Within r²SCAN, orthorhombic Ti-Zn-Ga compound TiZn₃Ga₃ (No. 65) is found to have a volume of 15.1 Å3/atom. Measurements on HgF2 (Fm-3m) find a volume of 14.17 Å³/atom (diffraction). Within r2SCAN+rVV10, cubic HgF₂ is found to have a volume of 14.1 Å3/atom. In experiments on CaV4O9 (P4/n), the volume is 12.42 Å³/atom (diffraction). Within r2SCAN+U, tetragonal calcium vanadium oxide CaV₄O₉ (No. 85) is found to have a volume of 12.3 Å3/atom. orthorhombic strontium erbium oxide SrEr₂O₄ (No. 62) was studied in r²SCAN, where its volume equals 14.2 Å3/atom. monoclinic ZnSrAs₂O₇ (No. 14) was studied in HSE, where its volume equals 14.0 Å3/atom. orthorhombic calcium palladium phosphide Ca₃Pd₂P₃ (No. 63) was studied in r²SCAN, where its volume equals 20.1 Å3/atom. orthorhombic Fe-Co-Ga compound Fe₂Co₅Ga (No. 55) was studied in r²SCAN, where its volume equals 11.4 Å3/atom. orthorhombic copper gallium aluminum selenide Cu₂GaAlSe₄ (No. 17) was studied in r²SCAN, where its volume equals 21.7 Å3/atom. LiHf3Rh4 (P4/mmm) was studied in r²SCAN, where its volume equals 16.2 Å3/atom. Within r2SCAN+rVV10, monoclinic nickel chromium telluride NiCrTe₄ (No. 12) is found to have a volume of 24.8 Å3/atom. Pb3GeI8 (R-3m) was studied in r2SCAN+rVV10, where its volume equals 40.5 Å3/atom. LiSrCa2 (P4mm) was studied in r²SCAN, where its volume equals 40.9 Å3/atom. cubic thallium zinc fluoride TlZnF₃ (No. 221) was studied in HSE, where its volume equals 14.4 Å3/atom. Within HSE, chalcopyrite CdSiAs2 (I-42d) is found to have a volume of 24.0 Å3/atom. Experimentally, CdCN2 (R-3m) has a volume of 13.10 Å³/atom (diffraction). rhombohedral CdCN₂ (No. 166) was studied in HSE06+D3, where its volume equals 13.0 Å3/atom. Within r2SCAN+rVV10, rhombohedral AlZnSbTe (No. 160) is found to have a volume of 28.7 Å3/atom.